Simulation summary

1. spinel Er2CdS4: optB86b-vdW cell length a 11.127 Å; vs measured: a = 11.135 Å (spinel)
2. Ni2Si (Pnma): r2SCAN+D4 cell length a 4.908 Å, unit-cell parameter b 3.689 Å, cell parameter along the c axis 6.988 Å; vs measured: a = 5.001, b = 3.727, c = 7.054 Å (powder, Guinier X-ray diffraction, on the paper's own axes)